DFT results

AlNi2Pd [P4/mmm], under an applied pressure of 7.5 GPa / DFT (r2SCAN) / volume 11.8 Å³/atom
WSi2C3 [P3m1] / vdW-DF / volume 11.7 Å³/atom
CaMg2Se3 [Immm] / r2SCAN+D4 / volume 22.1 Å³/atom
SnTe [R3m] / MS1 / volume 31.7 Å³/atom [expt.: SnTe (Fm-3m): volume 31.11 Å³/atom (diffraction)]
S3SbY4 [Cmmm] / DFT (PBEsol) / volume 22.4 Å³/atom
CsRbAl2S4 [C2], -2% uniaxial strain along [010] / MACE-MPA-0 (machine-learned potential) / volume 30.7 Å³/atom
MgCdZn3Se5 [Imm2] / AM05 / volume 24.3 Å³/atom
HfInNb3Pt [P1] / DFT (PBEsol) / volume 17.9 Å³/atom
Ta3Nb5Au2 [Amm2] / DFT (PBEsol) / volume 17.4 Å³/atom
LiTlC [F-43m] / WC / volume 14.1 Å³/atom
Nb2Ru [P-3m1], under an applied pressure of 4 GPa / PET-OMAD-S (machine-learned potential) / volume 15.7 Å³/atom
Ni5Zr [Cmmm], +1.6% axial strain in the [010] direction / DFT (PBEsol) / volume 11.9 Å³/atom
Y4AgZn [P4/mmm] / MACE-MPA-0 (machine-learned potential) / volume 27.1 Å³/atom
Ir3Si [I4/mcm] / DFT (PBEsol) / volume 13.6 Å³/atom
L12 TiPd3 [Pm-3m] / vdW-DF2 / volume 16.4 Å³/atom [expt.: volume 13.94 Å³/atom (diffraction)]
SiW [P2_13] / DFT (PBEsol) / volume 14.2 Å³/atom